With r²SCAN, we obtain for Al$_2$CoMn$_2$B$_2$ in Cmmm a bulk modulus of 147 GPa.
With r2SCAN+U, we obtain for Cr$_2$Sc$_2$O$_7$ in C2/m a bulk modulus of 157 GPa.
Calculations on MoCrLaCaO$_6$ in Pc with r2SCAN+U yield a bulk modulus of 186 GPa.
With r²SCAN, we obtain for IrBiO$_4$ in C2/c a bulk modulus of 109 GPa.
With r2SCAN+U, we obtain for BaMnF6 in R-3m a bulk modulus of 60 GPa.
Calculations on AlMg$_2$AgSe$_4$ in I$\bar{4}$2m with r²SCAN yield a bulk modulus of 54 GPa.
With r²SCAN, we obtain for CuAsTe in Pbcn a bulk modulus of 60 GPa.
Calculations on PbPo in Fm-3m with r2SCAN+rVV10 yield a bulk modulus of 42 GPa.
With r²SCAN, we obtain for Ru$_2$Nd$_5$O$_{12}$ in C2/m a bulk modulus of 156 GPa.
With r²SCAN, we obtain for Ga$_4$Pt$_6$La in P$\bar{6}$m2 a bulk modulus of 175 GPa.
With r²SCAN, we obtain for SrAl2Se4 in Cccm a bulk modulus of 34 GPa.
With r²SCAN, we obtain for LaFe2H6 in P6/mmm a bulk modulus of 96 GPa.
Calculations on α-V$_2$Cu$_3$O$_8$ in P$\bar{1}$ with r2SCAN+rVV10 yield a bulk modulus of 82 GPa. When V2Cu3O8 (P-1) is measured, the bulk modulus is 52 GPa (high-pressure synchrotron X-ray diffraction).
With r²SCAN, we obtain for CdNi$_4$ in I4/m a bulk modulus of 166 GPa.
With r²SCAN, we obtain for CaCu5-type Ni$_5$Y a bulk modulus of 164 GPa.
With r²SCAN, we obtain for Sn$_2$Ni$_4$Sr in I4/mcm a bulk modulus of 111 GPa.
With r²SCAN, we obtain for BaGe$_7$P$_{12}$ in R$\bar{3}$ a bulk modulus of 46 GPa.
Calculations on B2 AuMg in Pm$\bar{3}$m with r²SCAN yield a bulk modulus of 93 GPa.
With r²SCAN, we obtain for ScMnGe in P-62m a bulk modulus of 92 GPa.
Calculations on sphalerite (ZnS) with r²SCAN yield a bulk modulus of 79 GPa. As measured, it has a bulk modulus of 77.6 GPa (zincblende).
With r²SCAN, we obtain for InGeTe in R$\bar{3}$m a bulk modulus of 21 GPa.
Calculations on TiTbGe in I4/mmm with r²SCAN yield a bulk modulus of 91 GPa.
With r²SCAN, we obtain for Mn$_3$C$_2$ in R$\bar{3}$c a bulk modulus of 241 GPa.
Calculations on ZnKAsO$_4$ in I$\bar{4}$ with r²SCAN yield a bulk modulus of 49 GPa.
With r2SCAN+rVV10, we obtain for As$_2$Se$_3$ in C2/m a bulk modulus of 28 GPa. Measurements on As2Se3 (amorphous) find a bulk modulus of 14 GPa.
Calculations on Au$_5$Ca$_6$ in Immm with r²SCAN yield a bulk modulus of 47 GPa.
Calculations on Sc$_3$AsN in Cmcm with r²SCAN yield a bulk modulus of 120 GPa.
With r²SCAN, we obtain for ordered Sr$_{0.5}$Ca$_{0.5}$F$_2$ in I4$_1$/amd a bulk modulus of 81 GPa.
With r2SCAN+U, we obtain for CrMn$_2$SbO$_6$ in R3 a bulk modulus of 165 GPa.
Calculations on Zn$_6$AgRh$_5$ in Immm with r²SCAN yield a bulk modulus of 179 GPa.
With r2SCAN+U, we obtain for Fe2SiO4 in Pnma a bulk modulus of 138 GPa. When it is measured, the bulk modulus is 137.33 GPa (fayalite, 298 K, isothermal).
Calculations on AlCuGeS$_4$ in I$\bar{4}$ with r²SCAN yield a bulk modulus of 51 GPa.